Calculated properties

Calculations on ordered Ga$_{0.5}$Al$_{0.5}$As (No. 156) (at p = 0.5 GPa) with GFN1-xTB (tight binding) yield a volume of 22.6 Å³/atom.
Calculations on zinc oxide (ZnO) (No. 136) (at p = 4.5 GPa) with DFT-LDA yield a volume of 11.5 Å³/atom. As measured, ZnO (P63mc) at ambient pressure has a volume of 11.90 Å³/atom (293 K, diffraction).
With rev-vdW-DF2, we obtain for NaCl-type tin monoselenide (under biaxial strain of -0.75% in the (001) plane) a volume of 27.0 Å³/atom. In the lab, unstrained SnSe (Fm-3m) shows a volume of 27.27 Å³/atom (diffraction).
With GGA-PBE, we obtain for low quartz (silica) a volume of 13.4 Å³/atom. Measurements on it find a volume of 12.56 Å³/atom (diffraction).